DFT-PBE gives Sn (Imma) a volume of 28 Å³ per atom. Measurements on Sn (I41/amd) find a volume of 27.06 Å³/atom (298 K, diffraction).
DFT-PBEsol gives Mg2ZnO3 (P-3m1) an electron effective mass of 0.29 m_0.
DFT-PBEsol predicts that Fe7Ni (P-6m2) (-1% uniaxial strain along [0001]) has a volume of 10 Å³ per atom.
HSE06@PBE gives HfPtS4 (P2/m) (-1.5% uniaxial strain along [001]) a calculated band gap of 1.2 eV.